Simulation summary

| compound | symmetry | system | functional | result | experiment |
|---|---|---|---|---|---|
| ordered BeGeP<sub>1.5</sub>Sb<sub>0.5</sub> | C2 | on the lattice of Be2Ge2P3As | DD-r2SCANH | calculated smallest valence-to-conduction band gap at the same k-point 1.322 eV | - |
| InAlP2 | P-4m2 | +3% biaxial strain in the (100) plane, other dimensions held | GW (G₀W₀@HSE06) | calculated smallest valence-to-conduction band gap at the same k-point 2.105 eV | Al0.5In0.5P (alloy, F-43m): smallest direct gap 2.69 eV (film, 5 K) |
| chalcopyrite cadmium tin arsenide | - | - | hybrid DFT (HSE06) | calculated smallest valence-to-conduction band gap at the same k-point 0.211 eV | band gap 0.26 eV (chalcopyrite) |
| LiPbAs | P4/nmm | - | DFT (r2SCAN) | calculated smallest valence-to-conduction band gap at the same k-point 0.610 eV | - |
| Cd<sub>6</sub>SeTe<sub>5</sub> | P3m1 | - | DFT (r2SCAN) | calculated smallest valence-to-conduction band gap at the same k-point 0.903 eV | - |
| CuScSe<sub>2</sub> | I-42d | - | hybrid DFT (HSE06) | calculated smallest valence-to-conduction band gap at the same k-point 2.400 eV; hole effective mass m<sub>h</sub>* harmonically averaged over directions 1.622 m_0 | - |
| ZnIr2S4 | Fd-3m | - | DFT (r2SCAN) | calculated smallest valence-to-conduction band gap at the same k-point 1.271 eV | - |
| ZrSSe | Pmn2<sub>1</sub> | - | r2SCAN+rVV10 | calculated smallest valence-to-conduction band gap at the same k-point 1.050 eV | - |
| Cu<sub>3</sub>AlGa<sub>2</sub>O<sub>6</sub> | C2/m | - | GW (G₀W₀@r2SCAN) | calculated smallest valence-to-conduction band gap at the same k-point 2.719 eV | - |
| GaAl<sub>2</sub>N<sub>3</sub> | I-4m2 | +0.8% uniaxial strain along [100] | DFT (r2SCAN) | calculated smallest valence-to-conduction band gap at the same k-point 3.737 eV | GaAl2N3 (alloy, P63mc): band gap 4.87 eV (film, optical transmittance and reflectance) |
| In<sub>3</sub>Ga<sub>3</sub>Sb<sub>5</sub>As | P3m1 | - | HSE12 | calculated smallest valence-to-conduction band gap at the same k-point 0.265 eV | - |
| AuGaTe<sub>2</sub> | P1 | +0.5% biaxial strain in the (001) plane | r2SCAN+D3(BJ)-ATM | calculated smallest valence-to-conduction band gap at the same k-point 0.985 eV | - |